SrIr2O6 (strontium iridium oxide) [C2/m], (001) surface plane by r2SCAN → surface formation energy 0.84 J/m^2
HgIn2Te4 (mercury indium telluride) [R3] by HSE06 → calculated energy gap 1.54 eV [experimental value: HgIn2Te4 (I-4): band gap = 0.86 eV]
FeHf4S8 (iron hafnium sulfide) [F-43m] by r2SCAN+rVV10 → volume 21.0 A^3/atom
Sn4As3Se [R-3m] by r2SCAN → volume 24.4 A^3/atom
Zr2GeO6 [Pbcn] by r2SCAN → bulk modulus 193 GPa
PbHfO3 (lead hafnium oxide) [R3c] by r2SCAN with the gap of HSE06, with independent particles → extinction coefficient k of the film at 193 nm 1.43, Re(ñ) of the film at 193 nm 3.09
SrAs (strontium arsenide) [P-62m], (10-11) surface plane by r2SCAN+rVV10 → surface formation energy 0.87 J/m^2
Sr4Bi3Br (strontium bismuth bromide) [Pm-3m] by r2SCAN+rVV10 → volume 37.7 A^3/atom